Q: What does DFT (PBEsol) give for a neutral In vacancy in Sc3InN4 (Cmmm) (32-atom host supercell)?
A: The average displacement of first-nearest-neighbor atoms away from the defect site is 0.088 Å and the displacement d_max of the most displaced host atom is 0.099 Å.

Task: estimate the r2SCAN+D4 result for a neutral P vacancy in In4N3P (P-43m) (32-atom cell, from the pure elements).
Answer: E_f 1.34 eV

Q: What does DFT (PBE) give for InAlP2(11-20) (P3m1) (6.0 Å thick)?
A: The theoretical band gap is 1.14 eV.
In the lab, Al0.5In0.5P (alloy, F-43m) shows a smallest direct gap of 2.69 eV (film, 5 K).

Q: What does WC give for Si substituting for Sb in In3P2Sb (P3m1) (1 in 4) (remark: doubtful)?
A: The total magnetic moment per cell is 0.042 μB and the maximum local spin moment is 0.004 μB.

Q: What does DFT (PBE) give for GaAl4P3As2(100) (Imm2) (4.0 Å thick)?
A: The specific surface energy is 0.62 J/m^2.

Task: estimate the DFT (PBE) result for a neutral H interstitial in Hf (Fm-3m) (27-atom cell).
Answer: density of electronic states g(E) within roughly 0.4 eV on either side of the Fermi level 1.347 states/eV per atom

Q: What does r2SCAN meta-GGA give for CsTlClI(110) (P4mm) (6.8 Å thick)?
A: The specific surface energy is 0.08 J/m^2.

Task: estimate the DFT (PBEsol) result for O-site N (site 2 of 3) in B-tantalum(V) oxide (C2/c) (dopant: N, 10%).
Answer: unit-cell edge length a 13.01 Å, b-axis length 4.875 Å, lattice constant c 5.522 Å, ⟨d⟩ from the doped site to its 2 NNs 1.960 Å and relative change in mean atomic volume 1.475 %

Q: What does DFT (PBE) give for chalcopyrite copper indium selenide(110) (I-42d) (4.1 Å thick)?
A: The conduction band minimum below the vacuum level is 4.10 eV.
Experiment gives CuInSe2 (chalcopyrite, I-42d) an electron affinity of 4.6 eV (300 K).

Task: estimate the WC result for CsCl-type TmZn(110) (4.9 Å thick).
Answer: magnetic moment per atom 0.59 μB/atom

Task: estimate the PET-MAD-S 1.6 (machine-learned potential) result for Al2PSb (P3m1).
Answer: c44 28.45 GPa

Task: estimate the PBE+D3(BJ) result for an ultrathin sheet of Ta2PdS6 (C2/m) (1 monolayer).
Answer: cleavage energy 0.51 J/m^2

Task: estimate the PBE0@PBE result for InAlO3(100) (C2/m) (6.3 Å thick).
Answer: valence band maximum below the vacuum level 8.32 eV

Q: What does DFT-LDA give for θ-Al2Cu(101) (5.6 Å thick)?
A: The work function is 4.61 eV.

Q: What does DFT (PBE) give for Ca substituting for Y in EuY2Se4 (I-42d) (1 in 8)?
A: The theoretical largest eigenvalue gap in the neighborhood of the Fermi level is 0.859 eV and the theoretical HOMO-LUMO gap is 0.000 eV.

Q: What does Stillinger-Weber (force field) give for ZnCdHg2S4 (P-42m)?
A: The bulk modulus is 67 GPa.

Q: What does PET-OMat-S (machine-learned potential) give for SnGe2Si7C2 (Cm)?
A: The formation energy is 0.28 eV/atom.

Task: estimate the PET-MAD-S 1.6 (machine-learned potential) result for Ti2HfCN2 (Imm2) (remark: without LO-TO splitting).
Answer: top zone-centre optical mode 642 cm^-1

Q: What does PET-OMat-S (machine-learned potential) give for the (11-20) surface of In2CTe (R3m) (3.9 Å film)?
A: The specific surface energy is 0.35 J/m^2.

Q: What does MACE-MPA-0+D3(BJ) (machine-learned potential) give for Ga-site Ge in gallium monophosphide (R-3m) (substituted fraction x = 1/26)?
A: The substitutional energy is 0.55 eV.

Task: estimate the DFT-LDA result for Ga2Te2S (Cc) (remark: doubtful: it includes the strain energy of another functional's geometry).
Answer: formation energy referenced to the Cc phases of Ga2S3 and Ga2Te3 27.05 meV/atom

Task: estimate the r2SCAN+rVV10 result for HfZrSiGeO8 (I-4m2) (remark: doubtful: it includes the strain energy of another functional's geometry).
Answer: formation energy referenced to the I-4m2 phases of HfZrSi2O8 and HfZrGe2O8 8.323 meV/atom

Q: What does DFT (PBE) give for SnGe3 (P3m1)?
A: The density of electronic states g(E) within roughly 0.2 eV on either side of the Fermi level is 0.083 states/eV per atom.

Task: estimate the PBE+D3(BJ) result for Zr2Br3Cl5 (P1) (remark: doubtful).
Answer: average electron effective mass 3.06 m_0

Q: What does PET-MAD-S 1.6 (machine-learned potential) give for MgAu2PbSn2 (R3m)?
A: The Hill-averaged shear modulus GH is 22.03 GPa, the aggregate Young's modulus Y (VRH) is 59.28 GPa, the c11 is 95.22 GPa, the c12 is 47.02 GPa, the c13 is 50.64 GPa and the c33 is 87.13 GPa.

Q: What does r2SCAN meta-GGA give for a neutral W-on-Se antisite defect (next to 3 Mo) in WMoSe4 (P-6m2) (24-atom host supercell)?
A: The theoretical largest eigenvalue gap in the neighborhood of the Fermi level is 0.377 eV and the theoretical HOMO-LUMO gap is 0.000 eV.
Experimentally, Mo0.5W0.5Se2 (monolayer, P63/mmc) has an optical gap of 1.63 eV (monolayer, 12 K, photoluminescence).

Q: What does HSE06@PBE give for a film, in (100) orientation, of Mg5ZnO6 (~13 Å thick, outermost Mg replaced by Sn)?
A: The theoretical band gap is 2.39 eV.

Task: estimate the DFT (PBEsol) result for a neutral Ge vacancy (site 2 of 6) in SnGe6Si (P3m1) (32-atom cell, chemical potentials of the pure elements) (remark: doubtful).
Answer: E_f 2.15 eV

Task: estimate the DFT (PBE) result for chalcopyrite copper thiogallate(110) (3.8 Å thick).
Answer: avg. NN distance rNN 2.247 Å, slab thickness d between the centres of the outermost atoms 2.660 Å and minimum atomic pair distance r_min 2.229 Å

Q: What does r2SCAN meta-GGA give for O-site N (3-fold site) in Rb2Al2As2O7 (Imm2) (dopant: N, 14.3%) (remark: doubtful)?
A: The maximum local spin moment is 0.566 μB.

Task: estimate the r2SCAN meta-GGA result for S substituting for Br in γ-CuBr (F-43m) (1 in 16).
Answer: unit-cell edge length a 5.631 Å, ⟨d⟩ from the doped site to its 4 NNs 2.162 Å and relative change in mean atomic volume -1.352 %

Task: estimate the DFT (PBEsol) result for β-zirconium monosilicide(001) (Cmcm) (13.1 Å thick).
Answer: density of electronic states g(E) within roughly 0.2 eV on either side of the Fermi level 0.346 states/eV per atom